- hexagonal TiMoSe4 in P-6m2, sheared by +2.25% between the [0001] and [11-20] axes: rev-vdW-DF2 (remark: doubtful) D(E) averaged from about 0.2 eV below to about 0.2 eV above EF 0.223 states/eV per atom
- normal spinel Mg2TiO4 in Fd-3m: r²SCAN (remark: without LO-TO splitting) highest-frequency Γ mode without LO–TO splitting 782 cm^-1 [expt.: Mg2TiO4 (alloy, Fd-3m): highest zone-centre phonon 728 cm⁻¹ (Raman spectroscopy)]
- triclinic H2SO3 in P1, at the lattice parameters of H2SeO3: r2SCAN+D3(BJ) average nearest-neighbour interatomic distance 1.157 Å, average nearest-neighbor distance at the 3-coordinate S site 1.560 Å
- Pt8GeSi7 in Pm: rev-vdW-DF2 (remark: doubtful: it includes the strain energy of another functional's geometry) E_f -0.59 eV atom⁻¹
- SrAl2SnO6 in R32, at 7.5 GPa: GGA-PBEsol computed bandgap energy 0.78 eV
- trigonal ordered Ga0.5Al0.5N in P3m1: GW (G0W0@PBE) computed direct gap Eg,dir 4.307 eV
- SnAsSe, free-standing 2D crystal, at the lattice parameters of GeAsSe: r²SCAN EA 3.57 eV
- orthorhombic ordered Ga0.25Al0.75As in Amm2, -3% uniaxial strain parallel to [100]: HSE06@PBE computed bandgap energy 1.77 eV [expt.: unstrained Ga0.25Al0.75As (alloy, F-43m): band gap 2.0 eV (300 K, indirect, Schottky barrier photoresponse)]
- trigonal ordered TiS0.75Se0.25Te in P3m1: GGA-PBE (remark: doubtful: it includes the strain energy of another functional's geometry) E_f -1.07 eV atom⁻¹
- Heusler MnCo2Si in Fm-3m, under 7.5 GPa: MACE-MPA-0 (machine-learned potential) volume 10.6 A^3/atom [expt.: MnCo2Si (Fm-3m) at ambient pressure: volume 11.09 Å³/atom (diffraction)]
- otavite (CdCO3) in R-3c, +1.5% biaxial strain in the (10-10) plane: r²SCAN c lattice constant 16.53 Å, mass density 4.872 g/cm3, average nearest-neighbour interatomic distance 1.494 Å, minimum distance from Cd to its nearest neighbors 2.301 Å, largest Cd–ligand distance in the first coordination shell 2.331 Å, εzz (z normal to the (10-10) plane) -1.505 % [expt.: unstrained CdCO3 (R-3c): a = 4.92, c = 16.296 Å (X-ray powder diffraction), density 4.96 g/cm³]
- trigonal Y3Sc2GaN6 in P3m1: r²SCAN electron effective mass m* 0.32 m_e
- PtNiGeSi in P21: GGA-PBEsol D(E) averaged from about 0.2 eV below to about 0.2 eV above EF 0.411 states/eV per atom
- Pb2ZrTiO6 in P4mm: MACE-MPA-0+D3(BJ) (machine-learned potential) relative energy E_rel (reference: I4mm structure) -7.08 meV atom⁻¹
- tetragonal Fe6CoPt in P4/mmm, (100)-plane biaxial strain: +0.8%: GGA-PBEsol D(E) averaged from about 0.2 eV below to about 0.2 eV above EF 0.637 states/eV per atom, spin polarization near the Fermi level -40.27 %, maximum site-projected spin moment 2.706 μB, E_strained − E_unstrained 1.689 meV atom⁻¹, mean in-plane stress σ∥ (positive = tensile) 3.006 GPa
- trigonal Cd2BeS2Se in P3m1: mBJ electron effective mass m* 0.25 m_e